First-principles data

compound  space group  case  method  remark  result  expt.
trigonal Zr₂HfS₆(112̄0) surface  P3̄m1, no. 164  7.0 Å thick film  DFT (PBEsol)  -  electron affinity 4.85 eV  -
orthorhombic ordered Sn₀.₅Ge₀.₅O₂(100) surface  Pmn2₁, no. 31  9.3 Å thick film  SCAN  -  electron affinity 6.29 eV  -
Ga5AlN4As2  P3m1  C substituting for N (site 2 of 4), 1 in 12  BLYP+D3  doubtful: it includes the strain energy of another functional's geometry  substitution energy E_sub 0.92 eV  -
rhombohedral ordered Ga₀.₅Al₀.₅N(112̄0) surface  R3m, no. 160  4.7 Å thick film  DFT (PBE)  -  ionization potential 5.37 eV  -
Ga4P3N  Cm  C substituting for P (site 2 of 3), 16.7% C  DFT (PBE)  -  a-axis lattice constant 13.45 Å; unit-cell parameter b 3.609 Å; c-axis length 6.340 Å; average bond length at the dopant site (4 nearest neighbors) 2.030 Å; relative change in volume per atom -6.643 %  -
NbW2CN2  C2  (100) surface, 12.1 Å film  DFT (PBEsol)  -  D(E) averaged from about 0.2 eV below to about 0.2 eV above EF 0.350 states/eV per atom  -
fcc Li  -  -  SCAN  -  V/N 20.9 Å³/atom  volume = 21.35 Å³/atom (diffraction)
CdZnSSe  R3m  (11-20) surface, 12.0 Å film  DFT (PBEsol)  -  surface formation energy 0.27 J m⁻²  -
CaFe2PAs  I4mm  neutral As-on-P antisite, 25-atom cell  DFT (r2SCAN)  -  D(E) averaged from about 0.4 eV below to about 0.4 eV above EF 0.501 states/eV per atom  -
rutile (TiO₂)  -  (110) facet, 13.0 Å thick film  DFT (PBEsol)  -  surface formation energy 0.53 J m⁻²  TiO2 (rutile, P42/mnm): mean surface energy = 2.2 J/m² (anhydrous surface)
Ni(110) surface  -  14.7 Å thick film  DFT (PBEsol)  -  WF 4.66 eV  work function = 5.04 eV (fcc, single crystal, (110) face, photoemission)
α-MgCl₂  R3̄m, no. 166  freestanding sheet, 3 layers thick  hybrid DFT (HSE06)  -  electron affinity 1.80 eV  -